Computed values

With rMS-RPBEl, we obtain for MgAu3In2 [P-3m1, trigonal] (cell parameters taken from MgRh3In2) a mean density of states in a window of roughly ±0.2 eV centred on EF of 0.269 states/eV per atom. Calculations on Ti2TaMo3 [Cmmm] with HSE06 yield a calculated VBM–CBM gap of 0.00 eV. With N12, we obtain for La2CoCuC [P4/mmm] a cell volume per atom of 19.7 Å³/atom. With WC, we obtain for BaSrCu3O5 [Amm2, orthorhombic] a mean density of states in a window of roughly ±0.2 eV centred on EF of 0.326 states/eV per atom. With PBEsol, we obtain for Mg2Y [Fd-3m] a ρ(300 K) of 50.5 μΩ·cm. With MACE-MPA-0 (machine-learned potential), we obtain for Li3N [Pm-3m, cubic] a lowest zone-centre optic mode frequency (negative when imaginary) of 224.1 cm⁻¹. With PBEsol, we obtain for SrO2 [Immm, orthorhombic] (remark: without LO-TO splitting) a highest optical phonon frequency at Γ of 893 cm⁻¹. Experiment gives SrO2 (I4/mmm) a highest zone-centre phonon of 865 cm⁻¹ (powder, Raman). With HSE06, we obtain for Rh7Ga [Fm-3m] (+2.4% uniaxial strain along [001]) a cell volume per atom of 13.6 Å³/atom. With MACE-MPA-0 (machine-learned potential), we obtain for Mg2BN2I [C2/c] a cell volume per atom of 17.2 Å³/atom. Calculations on HfZr2O3 [P-62c] with PBEsol yield a compression modulus of 220 GPa. Calculations on PtV2Si2 [P4/mbm] with WC (remark: doubtful: it includes the strain energy of another functional's geometry) yield an E_form of -0.57 eV per atom. With PBEsol, we obtain for LuInP2O8 [I-4m2, tetragonal] a compression modulus of 152 GPa. Calculations on Li4TeSeS4 [C2/m] with WC yield an average electron effective mass of 0.35 m0. Calculations on Se [Cmcm, orthorhombic] with vdW-DF3-opt1 (remark: without LO-TO splitting) yield a highest optical phonon frequency at Γ of 373 cm⁻¹. Measurements on Se (trigonal, P3121) find a highest zone-centre phonon of 233 cm⁻¹ (vibrational spectroscopy). Calculations on Cd2AsBr [I-42d, tetragonal] with r2SCAN yield a calculated VBM–CBM gap of 0.97 eV. With r2SCAN, we obtain for Ga2Al4P3Bi3 [P-4m2] (on the lattice of Ga2Al4P3Sb3) a mean NN distance of 2.464 Å and a Bi-site bond length averaged over the 4 nearest neighbours of 2.639 Å. Calculations on Ba2ZnO2ClBr [I4mm, tetragonal] with r2SCAN yield a cell volume per atom of 21.5 Å³/atom. Calculations on BaSrZrPdO6 [F-43m, cubic] with LDA (remark: doubtful) yield an average electron effective mass of 0.38 m0. With optB88-vdW, we obtain for Ag3P [Pmmn, orthorhombic] a mean density of states in a window of roughly ±0.2 eV centred on EF of 0.218 states/eV per atom. Calculations on NbTiSi2 [Amm2, orthorhombic] with PBEsol yield a lowest zone-centre optic mode frequency (negative when imaginary) of 180.6 cm⁻¹, an electron-phonon coupling constant λ of 0.420 and an electronic MFP λe (T = 300 K) of 5.318 nm. Calculations on CrRh2 [Immm] with r2SCAN (remark: not the ground state; doubtful: a missing or small moment may come from starting with too little spin, or none) yield a lowest zone-centre optic mode frequency (negative when imaginary) of 141.0 cm⁻¹. With r2SCAN, we obtain for Ti2MoNi [Cmmm, orthorhombic] a length of lattice vector a of 4.399 Å, a length of lattice vector b of 4.400 Å, a lattice parameter c of 6.029 Å, a density ρ of 7.126 g/cm^3, a mean NN distance of 2.663 Å and a mean Mo–neighbor distance (14 nearest neighbors) of 2.847 Å. With PBEsol, we obtain for CoGe2 [Fm-3m] a compression modulus of 143 GPa. With evGW0@PBEsol, we obtain for NaBrF2 [P63/mmc] (at 16 GPa) a calculated minimum direct band gap of 4.205 eV.